Simulation summary

## HfSnSe4 in P-1, P-1 order with 67% unlike pairs
rVV10 results
ΔE relative to the C2/m configuration: 1.306 meV atom⁻¹

## In3P2Sb in I4/mmm, at 1 GPa
GGA-PBEsol results
volume per atom: 23 Å³/atom

## Co3N in P6322, -0.5% biaxial strain in the (11-20) plane
SevenNet-l3i5 (machine-learned potential) results
volume per atom: 10 Å³/atom

## BaAuN in C2/c
r²SCAN results
mean Au-site bond distance (CN = 2): 2.082 Å

## SrTa2O6 in C2/m, +0.5% biaxial strain in the (100) plane
SevenNet-l3i5 (machine-learned potential) results
elastic strain energy: 0.412 meV atom⁻¹
mean in-plane stress σ_∥ (positive = tensile): 0.864 GPa

## Nb5MoCu4 in P4/mmm
GGA-PBEsol results
computed bandgap energy: 0.0 eV

## Ga4TeS3 in C2/m, P1 order with 44% unlike pairs
rev-vdW-DF2 results
volumetric mass density: 4.316 g/cm3
mean nearest-neighbor separation: 2.403 Å
a: 12.94 Å
b-axis length: 7.466 Å
c-axis length: 10.29 Å
β (conventional cell): 128.9 °

## NaGaGeO4 in I-4
GGA-PBEsol results
remark: without LO-TO splitting
top zone-centre optical mode: 814 cm-1

## GeSe2 in I-42d
LDA results
remark: doubtful: it relaxed to a cell whose proportions differ from the given one's by over 8%
computed E_g^dir: 1.565 eV
expt.: GeSe2 (P21/c): band gap 2.5 eV (crystalline)

## HfIrSn in F-43m
BLYP results
remark: doubtful: it includes the strain energy of another functional's geometry
formation energy: -0.6 eV/atom

## BaFeSeO6 in C2, spins parallel
PBE0 results
magnetic moment: 0.2 Bohr magnetons per atom

## Co3Si2 in R-3m
GGA-PBEsol results
formation energy: -0.5 eV/atom

## In3Ga5As8 in R3m, R3m order with 38% unlike pairs
mBEEF results
remark: doubtful: it includes the strain energy of another functional's geometry
formation energy: -0.4 eV/atom

## Cs2NaYbCl6 in Fm-3m
GGA-PBEsol results
volume per atom: 30 Å³/atom

## CuCoRhF6 in P312, spins 120° spiral
HSE results
magnetic moment: 0.0 Bohr magnetons per atom

## UPt2Si2 in I4/mmm
GGA-PBEsol results
formation energy: -0.7 eV/atom

## Sr2IrO4 in P4/mmm
GGA-PBEsol results
remark: doubtful: the gap is so narrow that the bands may be inverted
direction-averaged hole mass m_h (harmonic mean): 0.587 mₑ

## calcite-type FeBO3
GGA-PBEsol results
volume per atom: 9 Å³/atom
expt.: volume 8.95 Å³/atom (diffraction)

## Na3PuO4 in Fmmm, +2.4% biaxial strain in the (001) plane
PET-OMat-S (machine-learned potential) results
volume per atom: 14 Å³/atom
expt.: unstrained Na3PuO4 (Fmmm): volume 13.32 Å³/atom (298 K, diffraction)

## rosiaite-type NiSb2O6 in P-31m, at 1.5 GPa
HSE results
computed bandgap energy: 3.5 eV
expt.: NiSb2O6 (tetragonal trirutile, P42/mnm): band gap 3.2 eV (powder, nanostructure, UV-vis absorption)

## Ca3Cu2O5 in Immm, +1% biaxial strain in the (010) plane
GGA-PBEsol results
volume per atom: 12 Å³/atom

## CaBiO3 in R-3
HSE results
remark: doubtful: it includes the strain energy of another functional's geometry
formation energy: -1.8 eV/atom

## CaLaCuS3 in Cmcm
HSE results
computed E_g^dir: 2.481 eV

## Sc2GaZn in Fm-3m
GGA-PBEsol results
volumetric mass density: 5.190 g/cm3
mean nearest-neighbor separation: 2.859 Å
a: 6.604 Å
mean Ga-site bond distance (CN = 8): 2.859 Å